DFT results

crystal; space group; case; theory; remark; result; expt.
SiC; #36; -; r²SCAN; -; formation energy from the elements -0.27 eV per atom; SiC (phase not stated): formation enthalpy -65.3 kJ/mol, or -0.338 eV/atom (298 K)
BaMoF₈; #89; -; r2SCAN+rVV10; -; formation energy from the elements -3.17 eV per atom; -
Na₃MgAs; #129; -; r²SCAN; -; volume 29.2 Å3/atom; -
FeN(11-20) surface; #186; -; r²SCAN; -; surface energy γ 1.70 J/m²; -
CsNi₂P₂; #139; -; r²SCAN; -; "calculated density 4.95 g/cm^3; energy above the convex hull of competing phases 38 meV per atom; cohesive energy E_c 3.93 eV per atom; DOS(E_F) 0.43 per eV per atom"; -
PdPt₃Si₄S₄; #146; start: r²SCAN, carriers: electrons; G0W0@r2SCAN, with spin-orbit coupling where it matters, at 300 K; -; G0W0 electron density-of-states effective mass 4.14 mₑ; -
bazirite (BaZrSi₃O₉); -; -; HSE; -; computed minimum direct energy gap 6.58 eV; -
Ta₂WRu; #225; -; r²SCAN; -; "hyperbolic bandwidth 0.00 eV; C* value in CIELAB colour space 6; CIE L* 84; a* 0.00; b* value 6; lowest plasma energy ħω_p over all polarisations 3.85 eV"; -
GdYCu₂O₄; #164; -; r²SCAN; -; K_0 125 GPa; -
Pd₆ZrO₈; #225; temperature: 300; r²SCAN; -; "κ_L,c(300 K) from DFT (r2SCAN) + phonon BTE 18.83 W m-1 K-1; r2SCAN gain in phonon thermal conductivity at 300 K with all elements monoisotopic 6.5 %"; -
SrCaAlVO₆; #216; -; r²SCAN; -; "calculated density 4.71 g/cm^3; energy above the convex hull of competing phases 84 meV per atom; cohesive energy E_c 6.02 eV per atom"; -
TlFeS₂; #12; -; HSE; -; "computed minimum direct energy gap 2.44 eV; computed band gap including spin-orbit coupling 2.29 eV"; -
Sn₅O₆; #14; -; Boltzmann equation in r2SCAN+rVV10; -; "proportion of κ_L due to wave-like phonon tunnelling at 300 K (Boltzmann equation, r2SCAN) 4.51 %; ratio of κ_L in the most conductive direction to that in the least conductive at 300 K (Boltzmann transport, r²SCAN) 4.24; lattice thermal conductivity along the least conductive direction at 300 K (dispersion-corrected r2SCAN) 1.51 W m-1 K-1; mean relative phonon linewidth at 300 K (dispersion-corrected r2SCAN) 1.5 %; r2SCAN BTE lattice thermal conductivity at 300 K, averaged over x, y and z 4.24 W m-1 K-1"; -
Ac₂MgO₄; #139; -; HSE; -; computed band gap including spin-orbit coupling 3.86 eV; -
Cu₂ZnTiTe₄; #111; temperature: 900, bands: hse06, carriers: holes, doping: 19; perturbation theory (r2SCAN); -; high-frequency dielectric constant used as input to AMSET 8.3; -
antiperovskite Sc3InB; Pm-3m; -; r²SCAN; -; volume 20.5 Å3/atom; volume 18.96 Å³/atom (diffraction)
NaLiCdTe₂; #156; -; r2SCAN+rVV10; -; volume 28.1 Å3/atom; -
beta-MgMoO₄; -; -; HSE; -; "computed minimum direct energy gap 5.23 eV; computed band gap including spin-orbit coupling 5.20 eV"; band gap 4.97 eV (single crystal, optical absorption edge)
TiGe₂; #180; -; r²SCAN; -; "calculated density 6.77 g/cm^3; energy above the convex hull of competing phases 62 meV per atom; cohesive energy E_c 4.53 eV per atom; DOS(E_F) 0.42 per eV per atom"; TiGe2 (TiSi2 type, Fddd): density 6.69 g/cm³ (X-ray)
RbBa₄(AsO₄)₃; #173; -; r2SCAN0; -; formation energy from the elements -2.42 eV per atom; -
Ni2VO4F; P21/c; temperature: 300; Boltzmann equation in r2SCAN+U; without scattering by spins; "κ_l,avg (300 K, phonon BTE, r2SCAN+U) 6.41 W m-1 K-1; lattice thermal conductivity along the least conductive direction at 300 K (BTE, r2SCAN+U) 5.17 W m-1 K-1; r2SCAN+U Boltzmann-transport phonon thermal conductivity anisotropy factor (highest/lowest direction) at T = 300 K 1.53"; -
Ba₃La₂Ge₂Te₄; #160; -; r2SCAN+rVV10; -; "hyperbolic bandwidth 0.19 eV; C* value in CIELAB colour space 8; CIE L* 55; a* 3; b* value -7; lowest plasma energy ħω_p over all polarisations 0.45 eV"; -
ordered AuIn₀.₅Al₀.₅Te₂; #23; temperature: 300; Boltzmann equation in PET-MAD, on a structure that the potential relaxed and DFT didn't; -; "MLIP-BTE ⟨κ_lat⟩ at 300 K 1.04 W m-1 K-1; maximum directional lattice thermal conductivity κ_lat at T = 300 K (BTE with MLIP force constants) 1.42 W m-1 K-1; κ_L along the lowest-κ direction at 300 K (MLIP, BTE) 0.33 W m-1 K-1; κ_ph anisotropy ratio (max/min, 300 K, MLFF + BTE) 4.37; Tr(κ_L)/3 of the isotope-pure crystal at 300 K from the phonon Boltzmann equation with an ML interatomic potential 1.04 W m-1 K-1; average phonon linewidth as a percentage of frequency at 300 K from a BTE calculation with a machine learning potential (MLP) 3.88 %"; -
NiZn₂; #65; -; r²SCAN; -; volume 12.3 Å3/atom; -
NaSn2S4; Fd-3m; -; r2SCAN+rVV10; -; volume 24.1 Å3/atom; -
Li₂Si₁₃C₁₃; #160; -; GGA-PBEsol; -; net magnetization 0.00 μB/atom; -
LaCuSnTe(101) surface; #129; -; GGA-PBEsol; -; surface energy γ 0.66 J/m²; -
LiMgGeSi2N5; P21; -; r²SCAN; -; K_0 170 GPa; -
IrVO₄; #109; -; r2SCAN+U; -; formation energy from the elements -1.74 eV per atom; -
In₄SbTe₃; #221; -; r2SCAN+rVV10; -; "modulus of rigidity (G) 25 GPa; Young's modulus 65 GPa"; -
SiPF7; Pmn21; (100) surface; r2SCAN+rVV10; -; surface energy γ 0.09 J/m²; -
Tl2BiSc5Te10; C2/m; -; HSE; -; "computed minimum direct energy gap 1.09 eV; computed band gap including spin-orbit coupling 0.78 eV; calculated density 5.88 g/cm^3; energy above the convex hull of competing phases 13 meV per atom"; -